Task: estimate the PBEsol result for ferroelectric orthorhombic HfO2 (+2% uniaxial strain along [100]).
Answer: cell length a 5.309 Å, lattice parameter b 4.967 Å, unit-cell parameter c 5.003 Å, volumetric mass density 10.60 g/cm³, mean nearest-neighbour (NN) spacing 2.052 Å and minimum first-shell coordination distance d_min of Hf 2.024 Å
When unstrained HfO2 (phase not stated) is measured, the density is 10.108 g/cm³ (X-ray diffraction).

Q: What does PBE give for chalcopyrite CuAlS2 (I-42d)?
A: The cell length a is 5.346 Å, the unit-cell parameter c is 10.57 Å, the volumetric mass density is 3.401 g/cm³ and the mean nearest-neighbour (NN) spacing is 2.295 Å.
Measurements on it find a = 5.323 Å and a density of 3.47 g/cm³ (chalcopyrite).

Task: estimate the optB88-vdW result for BaMnO3 (R3m) (+4.5% biaxial strain in the (0001) plane, other dimensions held).
Answer: magnetization M 0.20 μB per atom

Task: estimate the PBEsol result for Mg2CdFeO4 (P4/mmm) (at 5 GPa).
Answer: relative volume variation -4.194 %